Computed values

compound & space group & functional & result & lab value \\
\hline
ZnRb6S4 & P6_3mc & DFT-HSE06 & calculated E_g 2.75 eV & - \\
BaSb2Se4 & P21/c & r2SCAN+rVV10 & V/N 29.6 Å³ per atom & volume = 29.31 Å³/atom (diffraction) \\